DFT results

α′-CoFe by rev-vdW-DF2 → total magnetic moment per atom 2.24 μ_B/atom [experiment: saturation moment per atom = 2.4 μB (nearly complete atomic order)]
In4Al2As3Sb3 (P3m1), on the lattice of In4Ga2As3Sb3 by hybrid DFT (HSE06) → calculated electronic band gap 0.00 eV
NbRuNiAl (I-4m2, tetragonal) by r2SCAN-L → density of electronic states g(E) within roughly 0.2 eV on either side of the Fermi level 0.640 states/eV per atom, mean carrier speed at the Fermi energy 2.277 10⁵ m/s
BaSrZn2SiGe (P3m1) by DFT (PBEsol) → Poisson's ratio (Voigt–Reuss–Hill average) 0.212, aggregate compressional wave velocity VP 4.407 km/s, speed of sound (shear waves, polycrystal) 2.664 km/s, ΘD (elastic) 300.6 K
Ag₂Cu₂Sn (I4mm, tetragonal) by HISS → volume per atom 16.8 Å³/atom
Ca₂MgNAs (P4/mmm, tetragonal) by revPBE0 (remark: doubtful: the cell isn't fully relaxed) → volume per atom 19.5 Å³/atom
WVS₃Te (P3m1, trigonal) by rVV10 → softest optical mode frequency at q = 0 (negative if unstable) 29.09 1/cm
ordered Sr₂Sn₀.₅Ge₀.₅O₄ (C2/m, monoclinic) by rigid-ion Morse (force field) → softest optical mode frequency at q = 0 (negative if unstable) 97.33 1/cm
Ag₂AsGaO₄ (P-3m1, trigonal) by DFT (PBEsol) → formation energy -0.89 eV atom⁻¹
ZrTaC2 (P-3m1) by OFR2 → volume per atom 11.9 Å³/atom
Ga4BAs5 (I-4m2) by DFT (r2SCAN) → mass per unit volume 5.305 g cm⁻³, mean nearest-neighbour distance 2.364 angstrom, unit cell dimension a 3.866 angstrom, unit-cell edge length c 27.83 angstrom, mean As-site bond distance (CN = 4) 2.384 angstrom
hcp Ag (P63/mmc), +4.5% shear strain between [0001] and [11-20] by DFT (LDA) → calculated electronic band gap 0.00 eV [experiment: unstrained Ag (Fm-3m): band gap = 0 eV (a metal, no gap)]